Simulation summary

According to DFT (PBEsol), the (010) surface of monoclinic InGaAl2Sb4 [Cm, monoclinic] (8.8 Å film) has a surface energy of 0.54 J/m². According to r2SCAN meta-GGA, a thin (001)-oriented layer of Ag (about 12 Å thick, with Cu for the outermost Ag) has a work function of 4.27 eV. Experiment gives SiO2 (amorphous) an ionisation energy of 9.4 eV. According to DFT (PBE), the (0001) surface of α-quartz SiO2 [P3221] (5.5 Å film) has an ionization potential of 8.26 eV. At the r2SCAN meta-GGA level, a neutral vacancy on the N sublattice (next to 2 Ti and 4 Zr) in tetragonal ZrTi2N3 [I4/mmm, tetragonal] (30-atom cell) shows a density of states within about 0.4 eV of the Fermi level of 0.407 states/eV per atom. According to DFT-LDA, the (110) surface of Nb2Cr2CN [P4mm] (4.3 Å film) (remark: doubtful) has a density of states within about 0.2 eV of the Fermi level of 0.593 states/eV per atom. According to r2SCAN meta-GGA, a sheet of GeBi2Te4 [R3m] (1 layer) (remark: doubtful) has an electron affinity of 4.11 eV. At the MACE-MPA-0 (machine-learned potential) level, neutral Ge on the Si site (site 2 of 9) in monoclinic GeSi9 [Cm, monoclinic] (30-atom cell, Ge-rich) shows a formation energy of 0.05 eV. At the DFT (PBEsol) level, the (11-20) surface of trigonal Ga2AlP3 [P3m1, trigonal] (7.7 Å film) shows an ionization potential of 5.50 eV. At the PBE+U level, cubic Cs2CuF6 [Fm-3m, cubic] shows a largest spin moment on one atom of 0.799 μB. According to DFT (PBEsol), the (100) surface of orthorhombic CoFe [Cmmm, orthorhombic] (7.0 Å film) has a work function of 4.18 eV. According to PBE+D3(BJ), monoclinic MoReS4 [Cm, monoclinic] has a formation energy of -0.71 eV per atom. According to DFT (PBEsol), CuAl4 [Immm] has a lattice constant a of 2.767 Å, a lattice constant b of 3.874 Å, a lattice constant c of 14.04 Å, a density of 3.783 g/cm³, a mean distance to the nearest neighbour of 2.712 Å and a shortest distance between two atoms of 2.650 Å. Experimentally, bulk GeSe (orthorhombic layered, Pnma) has a smallest direct gap of 1.21 eV (300 K, photoreflectance). At the r2SCAN meta-GGA level, the (11-20) surface of rhombohedral GeSe [R3m, rhombohedral] (21.5 Å film) shows a calculated smallest direct gap of 0.536 eV. According to MACE-MPA-0 (machine-learned potential), the (11-20) surface of trigonal Ga2AsSb [P3m1, trigonal] (6.3 Å film) has a surface energy of 0.38 J/m². According to Tersoff (force field), the (11-20) surface of rhombohedral Si3C [R3m, rhombohedral] (6.6 Å film) has a surface energy of 1.41 J/m². In experiments on undoped TiO2 (rutile, P42/mnm), the band gap is 3.0 eV (bulk). At the DFT (PBE) level, a N atom occupying an O lattice site in rutile TiO2 (1 in 16) (remark: doubtful) shows a calculated widest gap near the Fermi level of 1.132 eV. According to DFT-LDA, monoclinic Cd4S2TeSe [Pm, monoclinic] (remark: doubtful: the gap is so narrow that the bands may be inverted) has a mean electron effective mass of 0.05 electron masses. According to RPBE, Li4Pt4ZnGa7 [Fd-3m] (far pair) (remark: doubtful) has a density of states within about 0.4 eV of the Fermi level of 0.240 states/eV per atom. According to DFT (PBE), an ultrathin sheet of SnTiSe4 has a work function of 5.69 eV. At the PBEsol+D3(BJ) level, tetragonal ZnCdS2 [P-4m2, tetragonal] shows a volume of 21.0 Å³ per atom. As measured, Na2S (Fm-3m) has a formation enthalpy of -364.8 kJ/mol, or -1.26 eV/atom (298 K). At the r2SCAN meta-GGA level, anticotunnite Na2S (remark: doubtful: it includes the strain energy of another functional's geometry) shows a formation energy of -1.25 eV per atom. As measured, MgH2 (P42/mnm) has a volume of 10.27 Å³/atom (diffraction). According to r2SCAN meta-GGA, alpha-MgH2 has a volume of 10.0 Å³ per atom. According to DFT-LDA, hexagonal Sn3Si3N8 [P-6, hexagonal] has a calculated widest gap near the Fermi level of 1.659 eV and a calculated gap between filled and empty levels of 1.659 eV. At the DFT (PBE) level, TiN shows a density of states within about 0.2 eV of the Fermi level of 0.426 states/eV per atom and a mean Fermi velocity of 6.994 10⁵ m/s. At the PET-OMAD-S (machine-learned potential) level, neutral Ca on the Mg site (12-fold site) in hexagonal CaMg2 [P63/mmc, hexagonal] (36-atom cell, Mg-rich) shows a formation energy of 0.83 eV. At the DFT (PBE) level, the (11-20) surface of trigonal Ga2Al2N3P [P3m1, trigonal] (5.0 Å film) shows an electron affinity of 4.01 eV. At the SevenNet-0 (machine-learned potential) level, monoclinic MgZn3Cd2O6 [Cm, monoclinic] shows a volume of 13.8 Å³ per atom. According to DFT-LDA, a neutral vacancy on the Ga sublattice (site 3 of 4) in monoclinic Ga4AlP4As [Cm, monoclinic] (30-atom cell, from the pure elements) (remark: doubtful: it includes the strain energy of another functional's geometry) has a formation energy of 4.58 eV. According to r²SCAN+rVV10, a P atom occupying an O lattice site in cubic HAlO2 [Pa-3, cubic] (1 in 16) has a net spin moment of the cell of 1 μB and a largest spin moment on one atom of 0.183 μB. According to DFT (PBEsol), a W atom occupying a Ta lattice site in rhombohedral Li2TaNbO6 [R-3, rhombohedral] (1 in 4) (remark: doubtful) has a substitution energy of 2.93 eV. According to PBE+D3(BJ), a sheet of BiSb5Se3Te6 [Cm] (2 layers) has a mean distance to the nearest neighbour of 2.979 Å, a height between the outermost atoms of 17.03 Å and a mean spacing of the layers of 9.875 Å. At the DFT (PBE) level, the (11-20) surface of rhombohedral Ga5P2As3 [R3m, rhombohedral] (6.0 Å film) shows a mean distance to the nearest neighbour of 2.411 Å, a distance between the film's outermost nuclei of 4.574 Å and a shortest distance between two atoms of 2.345 Å.